First-principles data

Within DFT (PBE), monoclinic Ba3Ti2SnO9 in Cm, no. 8 is found to have a volume of 13.6 Å³/atom. orthorhombic Co4HfTaGe4 in Cmmm, no. 65 was studied in DFT (PBE), where its volume equals 14.3 Å³/atom. TaTi3Si2Ge2 in Pmmm was studied in DFT (PBE), where its volume equals 15.8 Å³/atom. Within DFT (PBEsol), auricupride (AuCu3) is found to have a volume of 12.8 Å³/atom. Measurements on it find a volume of 13.08 Å³/atom (diffraction).